C₆N₁₆ (triazidoheptazine) (P6₃/m)
functional: DD-r2SCANH
computed band gap E_g: 4.9 eV

scandium molybdenum nitride Sc₃MoN₄ (P2/c)
functional: HSE
computed band gap E_g: 1.3 eV

HfGeO4 (I41/amd)
functional: an optimally tuned hybrid with spin-orbit coupling
computed band gap E_g: 7.2 eV

cesium gallium selenide CsGaSe₃ (P2₁/c)
functional: HSE
computed band gap E_g: 2.7 eV
expt.: optical gap = 2.17 eV (at an unstated temperature, by diffuse reflectance, on a powder)